Computed values

lithium zinc niobate (space group P4_122), +0.8% strain applied along the [001] axis by PBEsol -> cell length a 6.047 angstrom, c 8.414 angstrom, density 4.949 g cm⁻³, average distance from each atom to its closest neighbor 1.931 angstrom, shortest Nb–neighbor distance in the first coordination shell 1.870 angstrom, largest Nb–ligand distance in the first coordination shell 2.153 angstrom; vs expt.: unstrained LiZnNbO4 (spinel, P4122): a = 6.082, c = 8.403 Å
RuCoNi2Si8 (space group Cm) by PBE -> cell length a 12.89 angstrom, unit-cell parameter b 3.833 angstrom, c 6.719 angstrom, density 5.100 g cm⁻³, average distance from each atom to its closest neighbor 2.337 angstrom, β angle of the conventional unit cell 99.87 degrees
GaAl2As2Sb (space group Cm) by PBE -> cell length a 13.82 angstrom, unit-cell parameter b 4.173 angstrom, c 5.894 angstrom, density 4.268 g cm⁻³, average distance from each atom to its closest neighbor 2.516 angstrom, β angle of the conventional unit cell 115.2 degrees
SnSiNSb (space group P3m1), pressurized to 2 GPa by rev-vdW-DF2 -> cell length a 3.716 angstrom, c 7.894 angstrom, density 4.969 g cm⁻³, average distance from each atom to its closest neighbor 2.104 angstrom, shortest Sn–neighbor distance in the first coordination shell 2.364 angstrom, largest Sn–ligand distance in the first coordination shell 2.364 angstrom
LaBiFe2O6 (space group R3), +0.8% biaxial strain in the (0001) plane by r2SCAN -> cell length a 5.650 angstrom, c 13.61 angstrom, density 7.359 g cm⁻³, average distance from each atom to its closest neighbor 2.058 angstrom, shortest Bi–neighbor distance in the first coordination shell 2.327 angstrom, largest Bi–ligand distance in the first coordination shell 2.442 angstrom
Co2Ni2Al3 (space group R-3m), biaxial ε∥ = -1.2%, (0001) plane by PBEsol -> cell length a 2.616 angstrom, density 6.332 g cm⁻³, average distance from each atom to its closest neighbor 2.452 angstrom, largest Co–ligand distance in the first coordination shell 2.616 angstrom, strain component in the direction normal to (0001) 0.561 %
Li2CdMn3O8 (space group R-3m) by PBE -> cell length a 5.795 angstrom, c 16.57 angstrom, density 4.334 g cm⁻³, average distance from each atom to its closest neighbor 1.920 angstrom, shortest O–neighbor distance in the first coordination shell 1.865 angstrom, largest O–ligand distance in the first coordination shell 1.951 angstrom
Zn3CdSn2O8 (space group Pm), -3.6% strain applied along the [001] axis by PBEsol -> cell length a 5.384 angstrom, unit-cell parameter b 3.302 angstrom, c 9.277 angstrom, density 6.786 g cm⁻³, average distance from each atom to its closest neighbor 1.988 angstrom, shortest Cd–neighbor distance in the first coordination shell 2.078 angstrom
ErFe4Al8 (space group I4/mmm) by PBE -> cell length a 8.677 angstrom, c 5.016 angstrom; vs expt.: a = 8.73, c = 5.04 Å (ThMn12 type, X-ray diffraction)
CdHgSTe (space group P3m1) by PBEsol -> cell length a 4.355 angstrom, c 7.168 angstrom, density 6.667 g cm⁻³, average distance from each atom to its closest neighbor 2.614 angstrom, shortest Te–neighbor distance in the first coordination shell 2.764 angstrom, largest Te–ligand distance in the first coordination shell 2.817 angstrom
aluminium tantalate (space group Pbcn), biaxial ε∥ = -2%, (100) plane by PBE -> cell length a 4.594 angstrom, unit-cell parameter b 11.16 angstrom, c 4.709 angstrom, density 7.477 g cm⁻³, average distance from each atom to its closest neighbor 1.886 angstrom, shortest Al–neighbor distance in the first coordination shell 1.872 angstrom; vs expt.: AlTaO4 (Pbcn): a = 4.473, b = 11.308, c = 4.775 Å (diffraction, on the paper's own axes); unstrained AlTaO4 (alumotantite, Pbcn): density = 7.47 g/cm³
Ta5N6 (space group P6_3/mcm), biaxial ε∥ = +1%, (0001) plane by PBEsol -> cell length a 5.223 angstrom, c 10.29 angstrom, density 13.51 g cm⁻³, average distance from each atom to its closest neighbor 2.145 angstrom, shortest N–neighbor distance in the first coordination shell 2.132 angstrom, largest N–ligand distance in the first coordination shell 2.196 angstrom; vs expt.: unstrained Ta5N6 (hexagonal, P63/mcm): a = 5.213, c = 10.426 Å
In2Ga2AsP3 (space group Imm2), at 0.5 GPa by r2SCAN -> cell length a 5.120 angstrom, unit-cell parameter b 5.112 angstrom, c 12.66 angstrom, density 5.380 g cm⁻³, average distance from each atom to its closest neighbor 2.490 angstrom, P-site bond length averaged over the 5 nearest neighbours 2.609 angstrom
K2Pd3CrO6 (space group R-3m) by PBE+U -> cell length a 6.052 angstrom, c 18.96 angstrom
Ba2ScNbO6 (space group P4/mmm), -1% biaxial strain in the (001) plane by PBEsol -> cell length a 4.052 angstrom, c 8.311 angstrom, density 6.187 g cm⁻³, average distance from each atom to its closest neighbor 2.155 angstrom, shortest Ba–neighbor distance in the first coordination shell 2.787 angstrom, largest Ba–ligand distance in the first coordination shell 3.022 angstrom
chromium orthovanadate (space group Cmmm) by PBEsol -> cell length a 6.292 angstrom, unit-cell parameter b 6.354 angstrom, c 2.847 angstrom, density 4.871 g cm⁻³, average distance from each atom to its closest neighbor 1.896 angstrom
CeSi (space group Pnma), -1% uniaxial strain along [010] by PBE -> cell length a 8.219 angstrom, unit-cell parameter b 3.850 angstrom, c 5.856 angstrom, density 6.030 g cm⁻³, average distance from each atom to its closest neighbor 2.746 angstrom, shortest Ce–neighbor distance in the first coordination shell 3.030 angstrom; vs expt.: CeSi (Pnma): a = 8.3, b = 3.955, c = 5.952 Å (diffraction, on the paper's own axes); unstrained CeSi (Pnma): density = 5.67 g/cm³ (X-ray density)
AlB2-type scandium diboride, -1.5% strain applied along the [1-100] axis by PBEsol -> cell length a 3.091 angstrom, c 3.489 angstrom, density 3.799 g cm⁻³, average distance from each atom to its closest neighbor 2.015 angstrom, shortest B–neighbor distance in the first coordination shell 1.778 angstrom, largest B–ligand distance in the first coordination shell 1.799 angstrom; vs expt.: unstrained ScB2 (P6/mmm): density = 3.65 g/cm³; unstrained ScB2 (hexagonal, P6/mmm): a = 3.146, c = 3.518 Å
Pd2Ni2GeSi3 (space group Pm), +1% biaxial strain in the (001) plane by PBEsol -> cell length a 5.458 angstrom, unit-cell parameter b 3.462 angstrom, c 5.814 angstrom, density 7.364 g cm⁻³, average distance from each atom to its closest neighbor 2.354 angstrom, shortest Ni–neighbor distance in the first coordination shell 2.356 angstrom
InGaO3 (space group Cm), +0.8% strain applied along the [001] axis by PBEsol -> cell length a 12.13 angstrom, unit-cell parameter b 3.174 angstrom, c 6.474 angstrom, density 6.455 g cm⁻³, average distance from each atom to its closest neighbor 1.956 angstrom, shortest O–neighbor distance in the first coordination shell 1.870 angstrom
Cs4HFBr2 (space group Cmmm) by PBE -> cell length a 11.78 angstrom, unit-cell parameter b 12.43 angstrom, c 4.174 angstrom, density 3.868 g cm⁻³, average distance from each atom to its closest neighbor 3.173 angstrom, shortest Cs–neighbor distance in the first coordination shell 2.933 angstrom
MgSnO3 (space group Pnma) by PBEsol -> cell length a 5.408 angstrom, unit-cell parameter b 7.741 angstrom, c 5.277 angstrom, density 5.743 g cm⁻³, average distance from each atom to its closest neighbor 2.041 angstrom
Ca3Cu2FeO6 (space group P4/mmm) by PBEsol -> cell length a 3.822 angstrom, c 9.518 angstrom, density 4.767 g cm⁻³, average distance from each atom to its closest neighbor 2.045 angstrom, shortest Cu–neighbor distance in the first coordination shell 1.911 angstrom, largest Cu–ligand distance in the first coordination shell 1.911 angstrom
SnGeSi4 (space group Imm2), biaxial ε∥ = -1.5%, (001) plane by PBEsol -> cell length a 3.932 angstrom, unit-cell parameter b 3.938 angstrom, c 17.19 angstrom, density 3.789 g cm⁻³, average distance from each atom to its closest neighbor 2.405 angstrom, shortest Sn–neighbor distance in the first coordination shell 2.535 angstrom
SnSSe (space group P6_3mc) by PBE+D3(BJ) -> cell length a 3.750 angstrom, c 11.92 angstrom, density 5.257 g cm⁻³, average distance from each atom to its closest neighbor 2.643 angstrom
Ge2VSbTe5 (space group P3m1) by rev-vdW-DF2 -> cell length a 4.159 angstrom, c 16.68 angstrom, density 6.353 g cm⁻³, average distance from each atom to its closest neighbor 2.876 angstrom, shortest Te–neighbor distance in the first coordination shell 2.763 angstrom, largest Te–ligand distance in the first coordination shell 3.088 angstrom
ZrCuSi2 (space group P4/nmm), biaxial ε∥ = -2%, (001) plane by PBE -> cell length a 3.636 angstrom, c 9.271 angstrom, density 5.717 g cm⁻³, average distance from each atom to its closest neighbor 2.527 angstrom, shortest Zr–neighbor distance in the first coordination shell 2.725 angstrom, largest Zr–ligand distance in the first coordination shell 3.075 angstrom
Mg3CdO4 (space group Pm-3m), biaxial ε∥ = -1.5%, (111) plane by PBE -> cell length a 4.405 angstrom, density 4.846 g cm⁻³, average distance from each atom to its closest neighbor 2.202 angstrom, shortest Cd–neighbor distance in the first coordination shell 2.202 angstrom, largest Cd–ligand distance in the first coordination shell 2.202 angstrom, strain component in the direction normal to (111) 0.859 %
InBSb2 (space group P3m1), biaxial ε∥ = +1.6%, (11-20) plane by PBEsol -> cell length a 4.078 angstrom, c 7.257 angstrom, density 5.964 g cm⁻³, average distance from each atom to its closest neighbor 2.438 angstrom, shortest In–neighbor distance in the first coordination shell 2.740 angstrom, largest In–ligand distance in the first coordination shell 2.838 angstrom
In2GaSeS3 (space group P3m1), +1.5% uniaxial strain along [11-20] by r²SCAN+D3(BJ) -> cell length a 3.931 angstrom, c 12.75 angstrom, density 4.561 g cm⁻³, average distance from each atom to its closest neighbor 2.455 angstrom, shortest S–neighbor distance in the first coordination shell 2.299 angstrom, largest S–ligand distance in the first coordination shell 2.722 angstrom
Fe8Pt4Sn4Si (space group I4/m) by PBE -> cell length a 9.690 angstrom, c 5.555 angstrom
BaGd2Ta2O9 (space group Aea2) by PBE+U -> cell length a 5.611 angstrom, unit-cell parameter b 25.55 angstrom, c 5.677 angstrom